1. SnPbSi6 (P-42m): DFT (LDA) (remark: doubtful) C44 53.96 GPa, VRH Poisson's ratio 0.263, isotropic aggregate VP 5.465 km/s, vt (polycrystal) 3.100 km/s, Debye temperature (elastic) 360.0 K
2. Fe2Au3Ni3 (P-4m2): MACE-MPA-0 (machine-learned potential) C44 67.71 GPa, VRH Poisson's ratio 0.357, isotropic aggregate VP 4.195 km/s, vt (polycrystal) 1.980 km/s, Debye temperature (elastic) 275.4 K
3. ZrSn₃Te₈ (R3̄m, rhombohedral): PET-OMAD-S (machine-learned potential) C44 10.84 GPa
4. ScTlSeTe (R3m, rhombohedral): MACE-MPA-0 (machine-learned potential) C44 20.68 GPa, VRH Poisson's ratio 0.249, isotropic aggregate VP 3.070 km/s, vt (polycrystal) 1.773 km/s, Debye temperature (elastic) 190.0 K
5. InGa₂P₂As (P3m1, trigonal): PET-OMat-S (machine-learned potential) C44 33.61 GPa, VRH Poisson's ratio 0.254, Vickers hardness predicted by an empirical model 5.644 GPa, isotropic aggregate VP 4.981 km/s, vt (polycrystal) 2.859 km/s, Debye temperature (elastic) 329.3 K
6. FeAl2 (I4/mmm), on the lattice of RuAl2: DFT-PBEsol C44 128.0 GPa, VRH Poisson's ratio 0.187, isotropic aggregate VP 6.935 km/s, vt (polycrystal) 4.305 km/s, Debye temperature (elastic) 590.8 K
7. In₆N₅P (P3m1, trigonal): PET-MAD-S 1.6 (machine-learned potential) C44 38.83 GPa, VRH Poisson's ratio 0.336, Vickers hardness predicted by an empirical model 6.661 GPa, isotropic aggregate VP 5.261 km/s, vt (polycrystal) 2.616 km/s, Debye temperature (elastic) 340.2 K
8. ScFe2BiO6 (R3): SevenNet-0 (machine-learned potential) C44 54.98 GPa, VRH Poisson's ratio 0.297, isotropic aggregate VP 5.500 km/s, vt (polycrystal) 2.957 km/s, Debye temperature (elastic) 428.4 K
9. ordered InP₀.₅Sb₀.₅ (P4̄m2, tetragonal): DFT (LDA) (remark: doubtful) C44 33.13 GPa, VRH Poisson's ratio 0.305, Vickers hardness predicted by an empirical model 3.828 GPa, isotropic aggregate VP 4.067 km/s, vt (polycrystal) 2.156 km/s, Debye temperature (elastic) 233.2 K
10. YSc₄N₅ (R3̄m, rhombohedral): PET-OMat-S (machine-learned potential) C44 137.2 GPa, VRH Poisson's ratio 0.196, isotropic aggregate VP 8.955 km/s, vt (polycrystal) 5.508 km/s, Debye temperature (elastic) 787.1 K
11. Mn₆AuAlC₂ (P4/mmm, tetragonal): MACE-MPA-0 (machine-learned potential) C44 82.17 GPa
12. Hf₂Nb₂N₃ (R3m, rhombohedral): PET-OMat-S (machine-learned potential) C44 81.13 GPa, VRH Poisson's ratio 0.312, isotropic aggregate VP 5.691 km/s, vt (polycrystal) 2.975 km/s, Debye temperature (elastic) 423.1 K
13. ScInN2 (R-3m): PET-MAD-S 1.6+D3(BJ) (machine-learned potential) C44 95.52 GPa, VRH Poisson's ratio 0.252, isotropic aggregate VP 7.371 km/s, vt (polycrystal) 4.247 km/s, Debye temperature (elastic) 617.2 K
14. ordered In₀.₅Al₀.₅P₀.₅Sb₀.₅ (R3m, rhombohedral), at a pressure of 3 GPa: MACE-MPA-0 (machine-learned potential) C44 22.18 GPa, VRH Poisson's ratio 0.345, isotropic aggregate VP 4.879 km/s, vt (polycrystal) 2.372 km/s, Debye temperature (elastic) 265.7 K
15. CuCo3 (P-6m2): PET-OMat-S (machine-learned potential) C44 60.57 GPa, VRH Poisson's ratio 0.306, isotropic aggregate VP 5.510 km/s, vt (polycrystal) 2.911 km/s, Debye temperature (elastic) 434.6 K
16. Cd₂AsI (R3m, rhombohedral): PET-OMat-S (machine-learned potential) C44 3.01 GPa, VRH Poisson's ratio 0.313
17. CaIn₂Se₄ (I4̄2m, tetragonal): MACE-MPA-0 (machine-learned potential) C44 4.74 GPa, VRH Poisson's ratio 0.371
18. Ni₃Pd₃Sb₂ (I4̄m2, tetragonal): MACE-MPA-0 (machine-learned potential) C44 60.16 GPa
19. MoSiC2 (P3m1): PET-MAD-S 1.6 (machine-learned potential) C44 49.43 GPa
20. ordered AlP₀.₅As₀.₅ (R3m, rhombohedral): GFN1-xTB (tight binding) C44 27.80 GPa, VRH Poisson's ratio 0.294, Vickers hardness predicted by an empirical model 4.927 GPa, isotropic aggregate VP 6.019 km/s, vt (polycrystal) 3.252 km/s, Debye temperature (elastic) 388.6 K
21. In₂GaAs₃ (P3m1, trigonal), fixed In₂GaSb₃ cell: DFT-r2SCAN C44 21.05 GPa, VRH Poisson's ratio 0.024, isotropic aggregate VP 3.241 km/s, vt (polycrystal) 2.264 km/s, Debye temperature (elastic) 227.8 K
22. TiAgAl₂ (P4/mmm, tetragonal): EAM (force field) (remark: doubtful: it relaxed to a cell whose proportions differ from the given one's by over 8%) C44 27.73 GPa, VRH Poisson's ratio 0.378, isotropic aggregate VP 4.734 km/s, vt (polycrystal) 2.098 km/s, Debye temperature (elastic) 272.8 K
23. RbCuScN₂ (P4̄m2, tetragonal): PET-OMat-S (machine-learned potential) C44 0.35 GPa
24. ordered KCd₀.₅Zn₀.₅Sb (P6̄m2, hexagonal): PET-MAD-S 1.6 (machine-learned potential) C44 12.94 GPa, VRH Poisson's ratio 0.205, isotropic aggregate VP 3.426 km/s, vt (polycrystal) 2.088 km/s, Debye temperature (elastic) 214.5 K
25. ordered MgSn₀.₅Si₀.₅O₃ (R3, rhombohedral): rigid-ion Morse (force field) C44 51.59 GPa, VRH Poisson's ratio 0.302, isotropic aggregate VP 7.476 km/s, vt (polycrystal) 3.980 km/s, Debye temperature (elastic) 608.1 K
26. WTiCAl (R3m, rhombohedral): PET-MAD-S 1.6 (machine-learned potential) C44 85.25 GPa, VRH Poisson's ratio 0.245, isotropic aggregate VP 5.737 km/s, vt (polycrystal) 3.332 km/s, Debye temperature (elastic) 463.2 K
27. RuIr₃O₈ (R3̄, rhombohedral): MACE-MPA-0 (machine-learned potential) C44 117.0 GPa
28. AuIn2 (Fm-3m): DFT-PBEsol C44 24.99 GPa
29. Hf2GeSiO8 (I-4m2), on the lattice of Hf2SnSiO8: PET-OMat-S (machine-learned potential) C44 79.81 GPa, VRH Poisson's ratio 0.285, isotropic aggregate VP 6.284 km/s, vt (polycrystal) 3.445 km/s, Debye temperature (elastic) 497.3 K
30. ordered HgSe₀.₅S₀.₅ (P4̄m2, tetragonal): PET-MAD-S 1.6+D3(BJ) (machine-learned potential) C44 19.29 GPa, VRH Poisson's ratio 0.392, isotropic aggregate VP 2.987 km/s, vt (polycrystal) 1.261 km/s, Debye temperature (elastic) 140.7 K
31. Au (I4/mmm, tetragonal): PET-OMat-S (machine-learned potential) (remark: doubtful: it relaxed to a cell whose proportions differ from the given one's by over 8%) C44 36.48 GPa, VRH Poisson's ratio 0.454 [measured: Au (Fm-3m): Poisson's ratio = 0.44 (polycrystal, 295 K)]
32. Li₆SnWS₈ (P4̄2m, tetragonal), fixed Li₆GeWS₈ cell: PET-MAD-S 1.6 (machine-learned potential) C44 0.69 GPa